{"compound": "monoclinic Cu₂HgIn₂Se₅", "space_group": "Cm", "method": "HSE", "hole effective mass m_h* harmonically averaged over directions [m₀]": 0.194}
{"compound": "tetragonal PdAuCu", "space_group": "I4mm", "system": "at the lattice parameters of PdAuAg", "method": "SOGGA11", "density of states N(E) averaged over approximately E_F ± 0.2 eV [states/eV per atom]": 0.475, "average electron speed at the Fermi level [10⁵ m/s]": 6.813}
{"compound": "monoclinic VW₂", "space_group": "C2/m", "method": "r²SCAN", "formation energy from the elements [eV per atom]": -0.10}
{"compound": "cubic barium silicide", "system": "+1% equibiaxial strain in (111)", "method": "HISS", "volume [Å^3/atom]": 25.5, "expt.": "unstrained BaSi2 (P-3m1): volume = 25.20 Å³/atom (diffraction)"}
{"compound": "CaMg5N2Bi2", "space_group": "I4/mmm", "method": "r²SCAN", "hole effective mass m_h* harmonically averaged over directions [m₀]": 0.133, "G_VRH [GPa]": 60.17, "Young's modulus E in the Hill approximation [GPa]": 143.2, "Γ-point frequency of the computational cell's topmost phonon branch [cm^-1]": 460.6, "isotropic Poisson ratio (VRH)": 0.190, "longitudinal wave velocity of the polycrystalline aggregate [km/s]": 5.291}
{"compound": "monoclinic LaAuSO₂", "space_group": "P2₁", "method": "r²SCAN", "formation energy from the elements [eV per atom]": -1.61}
{"compound": "monoclinic Sc₄InAlN₆", "space_group": "C2/m", "method": "GGA-PBEsol", "formation energy from the elements [eV per atom]": -1.50}
{"compound": "monoclinic NbMoSi₄", "space_group": "C2/m", "method": "GGA-PBEsol", "bulk modulus B [GPa]": 200}